{"formula": "CdO (cadmium monoxide)", "sg": "Fm-3m, cubic", "case": "(001) surface plane, 16.7 Å film", "experiment": "CdO (Fm-3m): mean surface energy 0.5 J/m² (rough surface enthalpy from heat of dissolution of powder, heat of solution calorimetry)", "xc": "GGA-PBE", "surface energy [J/m2]": 0.5}
{"formula": "(010) Hg3ZnSe2Te2 surface", "sg": "Cm, monoclinic", "case": "8.7 Å film", "xc": "GGA-PBEsol", "surface energy [J/m2]": 0.2}
{"formula": "HfNbCN", "sg": "R3m", "case": "neutral Hf vacancy, 28-atom cell", "xc": "GGA-PBE", "density of states within about 0.4 eV of the Fermi level [states/eV per atom]": 0.266}
{"formula": "(11-20) InGaAsSb surface", "sg": "P3m1, trigonal", "case": "8.7 Å film", "xc": "GGA-PBE", "electron affinity [eV]": 3.9}
{"formula": "(001) TiGe2O6 surface", "sg": "C2, monoclinic", "case": "17.6 Å film", "xc": "GGA-PBE", "surface energy [J/m2]": 0.4}
{"formula": "tantalum niobium vanadium nitride TaNbVN3", "sg": "R3, rhombohedral", "case": "Bi-for-Ta substitution (Bi_{Ta}), 1 in 4", "xc": "r²SCAN", "lattice constant a [Å]": 5.049, "lattice constant c [Å]": 8.587, "mean distance from the doped site to its 6 nearest neighbours [Å]": 2.394, "change in volume per atom [%]": 3.822}
{"formula": "α-iron(II) sulphate", "experiment": "density 3.65 g/cm³ (α, CrVO4 type, powder, X-ray density)", "xc": "GGA-PBE", "density [g/cm³]": 3.498, "mean distance to the nearest neighbour [Å]": 1.577, "lattice constant a [Å]": 5.298, "lattice constant b [Å]": 8.105, "lattice constant c [Å]": 6.717, "mean distance from Fe to its 6 nearest neighbours [Å]": 2.160}
{"formula": "awaruite (FeNi3)", "experiment": "saturation moment per atom 1.2 μB (Cu3Au type, ordered, approximate)", "xc": "GGA-PBE", "magnetic moment [μB/atom]": 1.2}
{"formula": "ordered GeS0.5Se0.5", "sg": "Pmc2_1, orthorhombic", "case": "two-dimensional structure, 1 layer", "experiment": "bulk GeS0.5Se0.5 (alloy, Pnma): smallest direct gap 1.38 eV (polarised absorption and photoreflectance)", "xc": "SCAN", "calculated smallest direct gap [eV]": 1.575}
{"formula": "Al3AsSb2", "sg": "P3m1, trigonal", "xc": "GGA-PBEsol", "lattice constant a [Å]": 4.235, "lattice constant c [Å]": 20.95}
{"formula": "(010) double perovskite MgLa2TiO6 surface", "case": "5.7 Å film", "xc": "GGA-PBE", "electron affinity [eV]": 1.9}
{"formula": "hafnium tantalum niobium carbide HfTaNbC3", "sg": "Imm2, orthorhombic", "xc": "GGA-PBEsol", "volume [Å³/atom]": 11}
{"formula": "gallium aluminum antimonide GaAl2Sb3", "sg": "Imm2, orthorhombic", "xc": "HSE06@PBE", "calculated band gap [eV]": 1.3}
{"formula": "Cd3ZnS2Se2", "sg": "Pm", "case": "In substituting for Cd (site 3 of 3), under +1.2% of biaxial strain in the (001) plane (on the ordered crystal's own axes), 16.7% In", "xc": "GGA-PBEsol", "lattice constant a [Å]": 7.176, "lattice constant b [Å]": 4.178, "lattice constant c [Å]": 7.241, "mean distance from the doped site to its 4 nearest neighbours [Å]": 2.634, "change in volume per atom [%]": 0.820}
{"formula": "HfZrSe2S2", "case": "two-dimensional structure", "xc": "GGA-PBEsol", "formation energy [eV/atom]": -1.5}
{"formula": "(110) intermetallic Co3Pd2 surface", "sg": "I4/mmm, tetragonal", "case": "5.5 Å film", "xc": "MEAM (force field)", "surface energy [J/m2]": 2.2}
{"formula": "HfO2", "sg": "P21212", "case": "(010) surface, 7.7 Å film", "xc": "GGA-PBEsol", "surface energy [J/m2]": 2.8}
{"formula": "intermetallic Mg5In", "sg": "P-62m, hexagonal", "case": "neutral Mg monovacancy (VMg) (next to 3 In and 9 Mg), 36-atom cell", "xc": "GGA-PBE", "density of states within about 0.4 eV of the Fermi level [states/eV per atom]": 0.380}
{"formula": "(100) tetragonal zirconium(IV) oxide surface", "case": "9.0 Å film", "experiment": "ZrO2 (phase not stated): electron affinity 2.4 eV", "xc": "GGA-PBEsol", "electron affinity [eV]": 2.1}
{"formula": "(11-20) wurtzite zinc telluride surface", "case": "8.6 Å film", "experiment": "ZnTe (F-43m): surface energy 0.56 J/m² ((110) face, fracture energy, fracture experiments)", "xc": "GGA-PBEsol", "surface energy [J/m2]": 0.3}
{"formula": "ordered Sn0.25Si0.25Ge0.5", "sg": "Pmm2, orthorhombic", "xc": "rSCAN", "remark": "doubtful: it includes the strain energy of another functional's geometry", "energy of mixing from SnGe and SiGe in the Pmma structure [meV/atom]": 46.47}
{"formula": "iron nickel thallium telluride FeNiTlTe2", "sg": "F222, orthorhombic", "xc": "GGA-PBEsol", "volume [Å³/atom]": 22}
{"formula": "BiSb3Se2Te4", "case": "two-dimensional structure", "xc": "r²SCAN", "electron affinity [eV]": 4.3}
{"formula": "HfC (hafnium(IV) carbide)", "sg": "P6_3/mmc, hexagonal", "case": "(0001) surface plane, 4.6 Å film", "xc": "r²SCAN", "electron affinity [eV]": 2.7}